Simulation summary

- Mo3Zr2N5 (R-3m), cell parameters taken from Ti3Zr2N5: DFT (LDA) electronic density of states near the Fermi level (within about 0.2 eV) 0.463 states/eV per atom
- CuSe (P42/mmc): DFT-r2SCAN cell volume per atom 20.9 Å³ per atom; vs measured: CuSe (P63/mmc): volume = 19.31 Å³/atom (diffraction)
- ZB gallium arsenide: PBE+D3(BJ) cell volume per atom 23.2 Å³ per atom; vs measured: volume = 22.59 Å³/atom (diffraction)
- Na3Ag3FeO4 (P63mc): DFT-r2SCAN largest single-site spin moment (m_max) 3.730 Bohr magnetons
- B1 magnesium oxide: rigid-ion Morse (force field) K0 169 GPa; vs measured: bulk modulus = 160 GPa (NaCl-type cubic, powder, 300 K, synchrotron XRD in diamond-anvil cell)
- PtSi (platinum silicide) (P6_3/mmc): revPBE electronic density of states near the Fermi level (within about 0.2 eV) 0.360 states/eV per atom, Fermi-surface average of vF 8.959 10⁵ m/s
- Co2Cu (P-3m1): DFT-PBEsol cell volume per atom 10.7 Å³ per atom
- HfPtS2Se2 (Pm), shear strain of +3% between the [010] and [100] directions: GW (G₀W₀@PBE) calculated bandgap 1.08 eV